## Ba2SrO3 (Immm)
r2SCAN results
bulk modulus B_0: 80 GPa

## Na4Fe3NiAs4 (P-42m)
r2SCAN results
magnetic moment: 0.00 Bohr magnetons per atom

## Bi7Mo7O30 (R3)
r2SCAN+U results
remark: the magnetic order is undecided
magnetic moment: 0.07 Bohr magnetons per atom

## ZnRh2Te4 (Fd-3m)
r2SCAN+rVV10 with the gap of HSE06, with independent particles results
imaginary part of the film's refractive index at 365 nm: 2.49
thin-film refractive index (n) at λ = 365 nm: 2.55

## ScPt2Be3 (P6/mmm)
r2SCAN results
volume per atom: 13.3 Å³/atom

## germanium dioxide (GeO2) (Pnma), temperature: 300
Boltzmann equation in PET-MAD, on a structure that the potential relaxed and DFT didn't results
proportion of lattice thermal conductivity due to interband phonon tunnelling at 300 K (Boltzmann transport, machine-learned interatomic potential): 2.27 %
MLIP-BTE ratio of four-phonon to total scattering for heat-conducting modes at T = 300 K: 2.6 %
phonon mean-free-path at a normalised accumulated thermal conductivity of 0.5 at 300 K (Peierls–Boltzmann equation, ML interatomic potential): 61.5 nm
κ_L along a at 300 K (MLIP, BTE): 15.25 W/(m K)
MLIP-based phonon thermal conductivity in the b direction at 300 K from Boltzmann transport theory: 41.69 W/(m K)
lattice thermal conductivity along the c axis at 300 K (BTE, MLIP): 21.05 W/(m K)
measured: GeO2 (P42/mnm): thermal conductivity 52.9 W/(m K) (film, 1100 nm, along c, 300 K, time-domain thermoreflectance)

## ZnInGaAsPS (Cm)
HSE06 results
theoretical band-gap energy: 1.55 eV

## SrB3C3 clathrate
r2SCAN results
r2SCAN resistivity of a square wire of width 8 nm at 300 K: 62.6 uOhm cm

## ordered Hg1.5Cd0.5GaSCl3 (P-1)
HSEsol results
remark: without LO-TO splitting
highest optical phonon frequency at Γ: 386 cm⁻¹

## SbSiTe3 (R-3)
HSE06+D3 results
magnetic moment: 0.00 Bohr magnetons per atom

## CaBi2O4 (C2/c)
r2SCAN results
bulk modulus B_0: 31 GPa

## sulvanite-type copper tantalum telluride, temperature: 300
r2SCAN+rVV10 results
LTC in the direction of easiest heat flow at 300 K from the phonon Boltzmann equation at the r2SCAN level: 5.06 W/(m K)
average lattice thermal conductivity κ_L at 300 K without isotope scattering (Boltzmann transport equation, r2SCAN): 5.13 W/(m K)
relative weight of four-phonon processes in the scattering of heat-conducting phonons at 300 K (r2SCAN Boltzmann transport): 8.3 %
r2SCAN BTE mean free path Λ_50 at 50% thermal conductivity accumulation at 300 K: 85.4 nm
lattice thermal conductivity κ_a at 300 K from r2SCAN BTE calculations: 5.06 W/(m K)
κ_lat,b (300 K, BTE, r2SCAN): 5.06 W/(m K)

## LiBe5NOF12 (Cm)
HSE06+D3 results
theoretical band-gap energy: 4.69 eV

## (211) Pu2C3-type yttrium sesquicarbide surface
r2SCAN results
surface energy σ: 1.21 J m⁻²

## V5SiC2 (I4/mcm)
anisotropic Eliashberg theory in r2SCAN results
anisotropic Eliashberg Tc with the r2SCAN functional (incl. SOC correction, if any): 0.0 K

## (001) Tl4PdI6 surface (P4/mnc)
r2SCAN+rVV10 results
surface energy σ: 0.26 J m⁻²

## CsNd2Br7 (Cmc21)
r2SCAN results
remark: 4f moments left out
magnetic moment: 0.00 Bohr magnetons per atom

## Ba3Ta2O7 (I4/mmm)
r2SCAN results
volume per atom: 15.0 Å³/atom

## Hf4NH5 (R3m)
r2SCAN, from the Fermi surface results
⟨ħω_p⟩: 3.76 eV

## NaY3Se4 (I4/mmm)
r2SCAN results
magnetic moment: 0.00 Bohr magnetons per atom

## cubic perovskite BaNbO3 (Pm-3m)
r2SCAN results
smallest principal value of the plasma frequency tensor: 4.69 eV
intraband plasma frequency maximised over crystal directions: 4.69 eV
Drude plasma frequency for E ∥ a: 4.69 eV
Drude plasma frequency for E ∥ b: 4.69 eV
ħω_p,c: 4.69 eV
root-mean-square band velocity at E_F: 6.82 10⁵ m/s

## Ta3WRe2C (Fd-3m)
r2SCAN results
bulk modulus B_0: 301 GPa

## (0001) InTiNb2O6 surface (P63/mcm)
r2SCAN results
surface energy σ: 0.29 J m⁻²

## (211) Rh3Ga7 surface (Im-3m)
r2SCAN results
surface energy σ: 1.00 J m⁻²

## holmium(III) telluride (Ho2Te3) (Fddd)
r2SCAN+rVV10 with independent particles and HSE06's gap, where absorption reaches 1 per μm results
remark: 0.95 eV above the gap
photon energy at which the absorption coefficient reaches 1 μm⁻¹: 2.02 eV

## SrIr2O4 (P21/m), temperature: 300
Boltzmann equation in the hybrid HSE06 results
average κ_L at 300 K (HSE06, BTE): 22.47 W/(m K)
HSE06 lattice thermal conductivity along the least conductive direction at 300 K: 7.43 W/(m K)
maximum-to-minimum directional phonon thermal conductivity ratio at 300 K from HSE06: 4.2
HSE06 average phonon linewidth-to-frequency ratio at 300 K: 0.6 %
off-diagonal share of the lattice thermal conductivity at 300 K in an HSE06 BTE calculation: 1.32 %

## copper(I) selenide (Cu2Se) (Pca21)
r2SCAN+rVV10 results
shear modulus: 20 GPa
Young's modulus of elasticity: 54 GPa

## Ti4B4CO (R3m)
r2SCAN results
magnetic moment: 0.00 Bohr magnetons per atom

## Pt2VO6 (C2/m)
Slack's formula on r2SCAN+U's elastic constants results
phonon thermal conductivity at T = 300 K (Slack model): 1.3 W/(m K)

## (101) B2AsP surface (I-42d)
r2SCAN results
remark: may be polar
surface energy σ: 1.99 J m⁻²

## CaMg4SnBi2 (P63/mmc)
Boltzmann equation in r2SCAN results
proportion of κ_L due to wave-like phonon tunnelling at 300 K (Boltzmann equation, r2SCAN): 4.44 %
lattice thermal conductivity anisotropy ratio κ_max/κ_min at 300 K (BTE, r2SCAN): 1.66
lattice contribution to the thermal conductivity along the least conducting axis at 300 K, calculated by solving the BTE with the r²SCAN functional: 2.01 W/(m K)
average frequency-normalised phonon linewidth at 300 K (Boltzmann transport, r2SCAN): 1.73 %
BTE-calculated mean phonon thermal conductivity κ_ph at 300 K using the r²SCAN functional: 2.90 W/(m K)

## Zn4Si8O17(BO3)2 (P1)
r2SCAN, of the electrons alone, at long wavelengths results
birefringence magnitude: 0.047
refractive index (RI): 1.553